Computed values

According to DFT (r2SCAN), In3MgLa2Sr2 [R3m, No. 160] has a density ρ of 5.269 g cm⁻³, an average nearest-neighbor distance ⟨dNN⟩ of 3.416 Å, a lattice constant a of 5.675 Å, a length of lattice vector c of 27.86 Å, a La–neighbour distance averaged over the 8 closest atoms of 3.482 Å and a Sr–neighbour distance averaged over the 8 closest atoms of 3.480 Å. According to AM05, a neutral mercury self-interstitial (Hg_i) in Hg3MgSe2Te2 [Cmm2, No. 35] (32-atom cell, from the pure elements) (remark: doubtful) has a defect formation energy of 1.25 eV. At the WC level, the MgGeSb2 (11-20) surface [P3m1, No. 156] (8.9 Å film) shows an electron affinity of 4.65 eV. According to DFT (LDA), Al15Fe9O32 [C2/m, No. 12] (remark: not the ground state) has a near-Fermi-level density of states (DOS, window half-width ≈ 0.4 eV) of 0.505 states/eV per atom, a spin polarization near the Fermi level of -91.67 % and a maximum site-projected spin moment of 3.580 μ_B. At the PET-MAD-S 1.6 (machine-learned potential) level, PbSr4Te5 [I4/mmm, No. 139] shows an atomic volume of 36.9 Å³/atom. According to PBEsol+DMFT, PdCr2V [Ama2, No. 40] has a largest screened d-shell local moment in the paramagnetic phase of 0.820 μ_B, a highest instantaneous on-site magnetic moment of the d electrons of 2.237 μ_B and a ratio of the quasiparticle effective mass to the band mass of 1.673. At the DFT (r2SCAN) level, Ni7Zr2 [C2/m, No. 12] shows a lattice constant a of 4.649 Å, a length of lattice vector b of 8.155 Å, a length of lattice vector c of 6.239 Å, a density ρ of 8.665 g cm⁻³, an average nearest-neighbor distance ⟨dNN⟩ of 2.443 Å and a cell angle beta (conventional cell) of 106.0 deg. Experiment gives Ni7Zr2 (C2/m) a = 4.698 Å (experimental cell quoted from ICSD 2778, on the paper's own axes). At the HSE06+D3(BJ) level, a substitutional lead impurity at the sulfur site (Pb_S) in hexagonal gallium(II) sulfide (1 in 16) (remark: doubtful) shows a total spin moment ms of the cell of 0.500 μ_B and a maximum site-projected spin moment of 0.120 μ_B. According to hybrid DFT (HSE06), a substitutional chromium impurity at the niobium site (Cr_Nb) in Nb2SrBa3O9 [P-3m1, No. 164] (1 in 4) has a lattice constant a of 5.888 Å, a length of lattice vector c of 7.651 Å, an average distance from the dopant site to its 3 nearest neighbors of 1.724 Å and a volume change per atom of -2.062 %. At the DFT (r2SCAN) level, Ga5Co4Mn [P4/mmm, No. 123] (remark: doubtful) shows a formation energy of -0.18 eV atom⁻¹. At the r2SCAN+rVV10 level, AgAl4 [I4/mmm] (remark: doubtful) shows a near-Fermi-level density of states (DOS, window half-width ≈ 0.4 eV) of 0.319 states/eV per atom. According to DFT-PBEsol, Ag12In6Sn [R-3] has a near-Fermi-level density of states (DOS, window half-width ≈ 0.4 eV) of 0.323 states/eV per atom. According to DFT (r2SCAN), the NbTi (001) surface [P4/nmm, No. 129] (12.9 Å film) has a surface formation energy of 1.64 J/m². At the r2SCAN+rVV10 level, Ga substituting for Mn (site 4 of 4) in Mn [I-43m] (1 in 29) (remark: doubtful: the run may have ended in a false, metastable or unconverged electronic or spin state) shows a near-Fermi-level density of states (DOS, window half-width ≈ 0.4 eV) of 1.246 states/eV per atom, a spin polarization near the Fermi level of -23.33 %, a total spin moment ms of the cell of 96.27 μ_B and a maximum site-projected spin moment of 3.804 μ_B. According to vdW-DF-cx, the (101) surface of RuIr5Ga4 [P4/mmm] (11.2 Å film) (remark: doubtful: it includes the strain energy of another functional's geometry) has a surface formation energy of 2.57 J/m². According to hybrid DFT (HSE06), the Sn2CuCo (11-20) surface [P-6m2, No. 187] (8.0 Å film) has a magnetic moment per atom of 0.41 μB per atom.